Computed values

* hexagonal Al5C3N (P63/mmc), 600 K: r²SCAN lattice heat conductivity 8.1 W/(m·K), lattice thermal conductivity without isotope scattering 8.1 W/(m·K), lattice thermal conductivity including grain-boundary scattering (100 nm grains) 6.7 W/(m·K), phonon thermal diffusivity Dph 2.4 mm²/s, isochoric heat capacity Cv 3.30 MJ/(m³ K), heat-capacity-weighted mean anharmonic linewidth relative to frequency (%) 3.9
* spinel Mn ferrite (Fd-3m), 300 K: r2SCAN+U lattice heat conductivity 17 W/(m·K), lattice thermal conductivity without isotope scattering 18 W/(m·K), lattice thermal conductivity including grain-boundary scattering (100 nm grains) 8.1 W/(m·K), phonon thermal diffusivity Dph 6.0 mm²/s, isochoric heat capacity Cv 2.93 MJ/(m³ K), heat-capacity-weighted mean anharmonic linewidth relative to frequency (%) 1.9
* trigonal CaMnO6Sb (P-31c), 300 K: r2SCAN+U (remark: metallic, and in good metals electrons carry most of the heat; the lattice part leaves out scattering by electrons, so may be too high) lattice thermal conductivity (κl) along [100] 6.2 W/(m·K), κL along b 6.2 W/(m·K), c-axis phonon thermal conductivity kph 2.5 W/(m·K)
* Cd2TeSe (R3m), at 300 K: r2SCAN+rVV10 lattice thermal conductivity (κl) along [100] 3.4 W/(m·K), κL along b 3.4 W/(m·K), c-axis phonon thermal conductivity kph 3.3 W/(m·K)
* trigonal GaInO6Te (P-31c), 600 K: r²SCAN lattice thermal conductivity (κl) along [100] 6.6 W/(m·K), κL along b 6.6 W/(m·K), c-axis phonon thermal conductivity kph 6.1 W/(m·K)
* tetragonal hafnium germanate (I41/amd), 600 K: r²SCAN lattice heat conductivity 6.3 W/(m·K), lattice thermal conductivity without isotope scattering 6.4 W/(m·K), lattice thermal conductivity including grain-boundary scattering (100 nm grains) 4.8 W/(m·K), phonon thermal diffusivity Dph 2.0 mm²/s, isochoric heat capacity Cv 3.23 MJ/(m³ K), heat-capacity-weighted mean anharmonic linewidth relative to frequency (%) 3.0
* PbSb2O6-type calcium metaantimonate (P-31m), 300 K: r²SCAN lattice heat conductivity 13 W/(m·K), lattice thermal conductivity without isotope scattering 13 W/(m·K), lattice thermal conductivity including grain-boundary scattering (100 nm grains) 8.3 W/(m·K), phonon thermal diffusivity Dph 5.8 mm²/s, isochoric heat capacity Cv 2.27 MJ/(m³ K), heat-capacity-weighted mean anharmonic linewidth relative to frequency (%) 0.85
* orthorhombic Al2Se4Sr (Cccm), 300 K: r2SCAN+rVV10 lattice heat conductivity 2.7 W/(m·K), lattice thermal conductivity without isotope scattering 2.7 W/(m·K), lattice thermal conductivity including grain-boundary scattering (100 nm grains) 1.9 W/(m·K), phonon thermal diffusivity Dph 1.9 mm²/s, isochoric heat capacity Cv 1.43 MJ/(m³ K), heat-capacity-weighted mean anharmonic linewidth relative to frequency (%) 1.3
* tetragonal As4CdSn2Zn (I-4), 600 K: r2SCAN+rVV10 lattice thermal conductivity (κl) along [100] 4.5 W/(m·K), κL along b 4.5 W/(m·K), c-axis phonon thermal conductivity kph 4.5 W/(m·K)
* rhombohedral BiSbTe3 (R3m), 600 K: r2SCAN+rVV10 lattice heat conductivity 0.77 W/(m·K), lattice thermal conductivity without isotope scattering 0.77 W/(m·K), lattice thermal conductivity including grain-boundary scattering (100 nm grains) 0.64 W/(m·K), phonon thermal diffusivity Dph 0.63 mm²/s, isochoric heat capacity Cv 1.22 MJ/(m³ K), heat-capacity-weighted mean anharmonic linewidth relative to frequency (%) 6.7
* trigonal GeO6SeSr (P312), 300 K: r²SCAN lattice thermal conductivity (κl) along [100] 13 W/(m·K), κL along b 13 W/(m·K), c-axis phonon thermal conductivity kph 6.6 W/(m·K)
* chalcopyrite copper aluminium diselenide (I-42d), 300 K: r²SCAN lattice thermal conductivity (κl) along [100] 5.6 W/(m·K), κL along b 5.6 W/(m·K), c-axis phonon thermal conductivity kph 6.1 W/(m·K)
* trigonal nickel tantalate (P321), 600 K: r2SCAN+U lattice heat conductivity 3.9 W/(m·K), lattice thermal conductivity without isotope scattering 3.9 W/(m·K), lattice thermal conductivity including grain-boundary scattering (100 nm grains) 2.9 W/(m·K), phonon thermal diffusivity Dph 1.1 mm²/s, isochoric heat capacity Cv 3.48 MJ/(m³ K), heat-capacity-weighted mean anharmonic linewidth relative to frequency (%) 4.1
* monoclinic Nb2O6Pd (C2/c), 600 K: r²SCAN lattice thermal conductivity (κl) along [100] 2.4 W/(m·K), κL along b 2.5 W/(m·K), c-axis phonon thermal conductivity kph 4.6 W/(m·K)
* monoclinic calcium selenite (P21/c), 600 K: r²SCAN lattice thermal conductivity (κl) along [100] 1.3 W/(m·K), κL along b 1.9 W/(m·K), c-axis phonon thermal conductivity kph 1.8 W/(m·K)
* rhombohedral Al4CdP4Se (R3m), 600 K: r²SCAN lattice heat conductivity 7.4 W/(m·K), lattice thermal conductivity without isotope scattering 7.5 W/(m·K), lattice thermal conductivity including grain-boundary scattering (100 nm grains) 5.6 W/(m·K), phonon thermal diffusivity Dph 4.1 mm²/s, isochoric heat capacity Cv 1.82 MJ/(m³ K), heat-capacity-weighted mean anharmonic linewidth relative to frequency (%) 1.4
* orthorhombic AsCaMgSbSr (Cmc21), 600 K: r2SCAN+rVV10 lattice heat conductivity 1.4 W/(m·K), lattice thermal conductivity without isotope scattering 1.4 W/(m·K), lattice thermal conductivity including grain-boundary scattering (100 nm grains) 1.1 W/(m·K), phonon thermal diffusivity Dph 1.0 mm²/s, isochoric heat capacity Cv 1.40 MJ/(m³ K), heat-capacity-weighted mean anharmonic linewidth relative to frequency (%) 2.9
* ErPO4 (I41/amd), at 600 K: r²SCAN lattice heat conductivity 7.7 W/(m·K), lattice thermal conductivity without isotope scattering 7.7 W/(m·K), lattice thermal conductivity including grain-boundary scattering (100 nm grains) 5.3 W/(m·K), phonon thermal diffusivity Dph 2.5 mm²/s, isochoric heat capacity Cv 3.09 MJ/(m³ K), heat-capacity-weighted mean anharmonic linewidth relative to frequency (%) 2.3
* hexagonal quicklime (P63/mmc), 300 K: r²SCAN lattice thermal conductivity (κl) along [100] 32 W/(m·K), κL along b 32 W/(m·K), c-axis phonon thermal conductivity kph 64 W/(m·K); vs measured: CaO (Fm-3m): thermal conductivity = 30 W/(m K) (300 K)
* triclinic Ba2O10P2U (P-1), 300 K: r²SCAN lattice thermal conductivity (κl) along [100] 1.2 W/(m·K), κL along b 1.1 W/(m·K), c-axis phonon thermal conductivity kph 1.1 W/(m·K)
* cubic AlAs8Ga7 (F-43m), 300 K: r²SCAN lattice heat conductivity 33 W/(m·K), lattice thermal conductivity without isotope scattering 34 W/(m·K), lattice thermal conductivity including grain-boundary scattering (100 nm grains) 12 W/(m·K), phonon thermal diffusivity Dph 20 mm²/s, isochoric heat capacity Cv 1.68 MJ/(m³ K), heat-capacity-weighted mean anharmonic linewidth relative to frequency (%) 0.40
* monoclinic lanthanum oxysulfate (C2/c), 300 K: r²SCAN lattice heat conductivity 3.4 W/(m·K), lattice thermal conductivity without isotope scattering 3.4 W/(m·K), lattice thermal conductivity including grain-boundary scattering (100 nm grains) 2.7 W/(m·K), phonon thermal diffusivity Dph 1.6 mm²/s, isochoric heat capacity Cv 2.18 MJ/(m³ K), heat-capacity-weighted mean anharmonic linewidth relative to frequency (%) 2.2
* triclinic BaO9Si3Sr2 (P-1), 300 K: r²SCAN lattice thermal conductivity (κl) along [100] 1.4 W/(m·K), κL along b 1.4 W/(m·K), c-axis phonon thermal conductivity kph 1.5 W/(m·K)
* triclinic AsGaS3Se (P1), 300 K: r2SCAN+rVV10 lattice heat conductivity 4.1 W/(m·K), lattice thermal conductivity without isotope scattering 4.1 W/(m·K), lattice thermal conductivity including grain-boundary scattering (100 nm grains) 2.7 W/(m·K), phonon thermal diffusivity Dph 2.6 mm²/s, isochoric heat capacity Cv 1.54 MJ/(m³ K), heat-capacity-weighted mean anharmonic linewidth relative to frequency (%) 1.1